DFT results

With DFT-LDA, we obtain for 2H-InAs (+1.2% biaxial strain in the (11-20) plane) (remark: without LO-TO splitting) a highest optical phonon frequency at Γ of 213 1/cm. In the lab, InAs (P63mc) shows a highest zone-centre phonon of 217.2 cm⁻¹ (nanostructure, 78 K, Raman scattering).

With DFT-LDA, we obtain for a sheet of InTe (remark: without LO-TO splitting) a highest optical phonon frequency at Γ of 210 1/cm.

Calculations on tetragonal BaO2 [I4/mmm] with PBE+D3 (remark: without LO-TO splitting) yield a highest optical phonon frequency at Γ of 872 1/cm. When it is measured, the highest zone-centre phonon is 843 cm⁻¹ (powder, Raman).

With PET-OMAD-S (machine-learned potential), we obtain for InNbC2 [P6_3mc] (remark: without LO-TO splitting) a highest optical phonon frequency at Γ of 805 1/cm.

With MACE-MPA-0 (machine-learned potential), we obtain for Sr2HfNbO6 [P4/mmm] (remark: without LO-TO splitting) a highest optical phonon frequency at Γ of 689 1/cm.

With PET-OMat-S (machine-learned potential), we obtain for In2GaAs3 [Imm2] (+4.5% shear strain between [001] and [100]) (remark: without LO-TO splitting) a highest optical phonon frequency at Γ of 234 1/cm.

Calculations on CsI [Fm-3m] with DFT-LDA (remark: without LO-TO splitting) yield a highest optical phonon frequency at Γ of 72 1/cm. When CsI (Pm-3m) is measured, the highest zone-centre phonon is 63.7 cm⁻¹ (give or take 1.7).

Calculations on Cd5MgS3Se3 [P3m1] with r2SCAN meta-GGA (remark: without LO-TO splitting) yield a highest optical phonon frequency at Γ of 366 1/cm.

With PET-OMat-S (machine-learned potential), we obtain for Ti2SiN4 [Cc] (remark: doubtful: it relaxed to a cell whose proportions differ from the given one's by over 8%; without LO-TO splitting) a highest optical phonon frequency at Γ of 814 1/cm.

Calculations on Y2ScInN4 [I4/mmm] with DFT (PBEsol) (remark: without LO-TO splitting) yield a highest optical phonon frequency at Γ of 521 1/cm.

With DFT (PBEsol), we obtain for ScAl3O6 [R3] (+1.2% uniaxial strain along [0001]) (remark: without LO-TO splitting) a highest optical phonon frequency at Γ of 701 1/cm.

Calculations on Mg3CdZn2S6 [Pm] with SevenNet-0 (machine-learned potential) (remark: without LO-TO splitting) yield a highest optical phonon frequency at Γ of 338 1/cm.

Calculations on Ti [P6/mmm] with GFN1-xTB (tight binding) (remark: without LO-TO splitting) yield a highest optical phonon frequency at Γ of 279 1/cm.

Calculations on SrCu2P2O6 [I4/mcm] with MACE-MPA-0 (machine-learned potential) (remark: without LO-TO splitting) yield a highest optical phonon frequency at Γ of 984 1/cm.

Calculations on CdHgS2 [P3m1] (+2% uniaxial strain along [0001]) with PET-MAD-S 1.6 (machine-learned potential) (remark: without LO-TO splitting) yield a highest optical phonon frequency at Γ of 287 1/cm.

Calculations on Ca2RuNbO6 [P4/mmm] with SevenNet-l3i5 (machine-learned potential) (remark: without LO-TO splitting) yield a highest optical phonon frequency at Γ of 766 1/cm.

Calculations on FeNiAsBr [P3m1] with MACE-MPA-0 (machine-learned potential) (remark: without LO-TO splitting) yield a highest optical phonon frequency at Γ of 214 1/cm.

Calculations on AlB2-type VB2 (-3% biaxial strain in the (0001) plane) with DFT (PBE) (remark: without LO-TO splitting) yield a highest optical phonon frequency at Γ of 1031 1/cm.

With DFT (PBE), we obtain for Zr2HfO6 [P-3m1] (at 10 GPa) (remark: without LO-TO splitting) a highest optical phonon frequency at Γ of 624 1/cm.

With DFT (PBEsol), we obtain for RbTl2Bi [Fm-3m] (on the lattice of KTl2Bi) (remark: without LO-TO splitting) a highest optical phonon frequency at Γ of 102 1/cm.

With DFT-LDA, we obtain for BaSrTi2O6 [Fm-3m] (remark: without LO-TO splitting) a highest optical phonon frequency at Γ of 805 1/cm.

With PET-MAD-S 1.6 (machine-learned potential), we obtain for W4Ge3Si5 [Cm] (remark: without LO-TO splitting) a highest optical phonon frequency at Γ of 412 1/cm.

With DFT (PBEsol), we obtain for CdZnHg2Te4 [P-42m] (remark: without LO-TO splitting) a highest optical phonon frequency at Γ of 169 1/cm.

With PET-OMat-S (machine-learned potential), we obtain for VPtSi [F-43m] (on the lattice of VCoSi) (remark: without LO-TO splitting) a highest optical phonon frequency at Γ of 413 1/cm.

With optB88-vdW, we obtain for VSi2 [I4/mmm] (remark: without LO-TO splitting) a highest optical phonon frequency at Γ of 387 1/cm.

Calculations on Co2Cu [I4/mcm] with MACE-MPA-0 (machine-learned potential) (remark: without LO-TO splitting) yield a highest optical phonon frequency at Γ of 370 1/cm.

With GFN1-xTB (tight binding), we obtain for Sn7C [P-43m] (-1.5% biaxial strain in the (001) plane) (remark: without LO-TO splitting) a highest optical phonon frequency at Γ of 498 1/cm.

With DFT (PBEsol), we obtain for Ta3VC4 [Pm-3m] (remark: without LO-TO splitting) a highest optical phonon frequency at Γ of 665 1/cm.

With r2SCAN meta-GGA, we obtain for YLuO3 [R-3c] (remark: without LO-TO splitting) a highest optical phonon frequency at Γ of 662 1/cm.

Calculations on InS [R3m] with PBE+D3(BJ) (remark: without LO-TO splitting) yield a highest optical phonon frequency at Γ of 290 1/cm. Experiment gives InS (Pnnm) a highest zone-centre phonon of 317.6 cm⁻¹ (single crystal, 300 K, Raman scattering).

Calculations on delta-WN (+1% uniaxial strain along [1-100]) with PET-OMat-S (machine-learned potential) (remark: without LO-TO splitting) yield a highest optical phonon frequency at Γ of 389 1/cm.

Calculations on an atomically thin sheet of ZrS2 with DFT (PBEsol) (remark: without LO-TO splitting) yield a highest optical phonon frequency at Γ of 342 1/cm.